Q: What does SCAN+rVV10 give for BeSe2 (space group Pnnm)?
A: The volume is 17.6 Å³ per atom.

Task: estimate the PBEsol result for SmYCo (space group Immm) (remark: doubtful).
Answer: volume 24.4 Å³ per atom

Task: estimate the PBEsol result for RbAsI4O12 (space group C2, No. 5).
Answer: volume 16.6 Å³ per atom

Q: What does r2SCAN+D3(BJ) give for Bi2In2Sb2S9 (space group C2/m, No. 12)?
A: The volume is 24.3 Å³ per atom.

Q: What does PET-MAD-S 1.6 (machine-learned potential) give for Cs2LiGaF6 (space group Fm-3m)?
A: The volume is 15.5 Å³ per atom.
In experiments on Cs2LiGaF6 (P-3m1), the volume is 17.20 Å³/atom (diffraction).

Task: estimate the PBEsol result for Cu2Hf3Si4 (space group C2/m).
Answer: volume 15.1 Å³ per atom

Q: What does HSEsol give for WNi5Al4 (space group P4/mmm, No. 123)?
A: The volume is 11.7 Å³ per atom.

Task: estimate the r2SCAN result for Ag9Al5Zn (space group R3, No. 146).
Answer: volume 17.9 Å³ per atom

Task: estimate the rVV10 result for Nb4ZrSTe9 (space group Cm, No. 8).
Answer: volume 28.0 Å³ per atom

Q: What does PET-OMat-S (machine-learned potential) give for VFe2Pt2 (space group C2/m, No. 12) (-2% [010] uniaxial strain)?
A: The volume is 13.6 Å³ per atom.

Q: What does rev-vdW-DF2 give for CO2 (space group Pa-3, No. 205) (external pressure of 2 GPa)?
A: The volume is 12.5 Å³ per atom.
As measured, CO2 (Pa-3) at ambient pressure has a volume of 14.82 Å³/atom (150 K, diffraction).

Q: What does EAM (force field) give for Fe2Co7Pt3 (space group Cm, No. 8) (-2% equibiaxial strain in (001))?
A: The volume is 11.6 Å³ per atom.

Q: What does HSE06 give for Pb2HgZnSe4 (space group Pm, No. 6)?
A: The volume is 32.3 Å³ per atom.

Q: What does MACE-MPA-0+D3(BJ) (machine-learned potential) give for Ca3Sc2O6 (space group I4/mmm, No. 139)?
A: The volume is 13.8 Å³ per atom.

Q: What does r2SCAN give for Hf3Co (space group Cmcm, No. 63)?
A: The volume is 19.1 Å³ per atom.

Q: What does SevenNet-l3i5 (machine-learned potential) give for CaMnIrGe2 (space group I-4m2)?
A: The volume is 18.1 Å³ per atom.

Q: What does r2SCAN+rVV10 give for MoPt4Se10 (space group C2/m, No. 12)?
A: The volume is 21.6 Å³ per atom.

Task: estimate the rev-vdW-DF2 result for ZrSn2Se6 (space group P-31m).
Answer: volume 26.2 Å³ per atom

Task: estimate the PBEsol result for BaCo2Cl6 (space group P-31m).
Answer: volume 24.8 Å³ per atom

Q: What does PBEsol give for BaCuSi (space group P6_3/mmc, No. 194)?
A: The volume is 24.2 Å³ per atom.

Q: What does r2SCAN give for Mg2CdTe3 (space group I4/mmm, No. 139)?
A: The volume is 27.0 Å³ per atom.

Q: What does r2SCAN give for Bi2PS2 (space group C2/m)?
A: The volume is 25.5 Å³ per atom.

Task: estimate the LDA result for HfNi4Au (space group F-43m).
Answer: volume 12.3 Å³ per atom

Task: estimate the PBEsol result for Sr3MgZr4O12 (space group P-42m, No. 111).
Answer: volume 13.3 Å³ per atom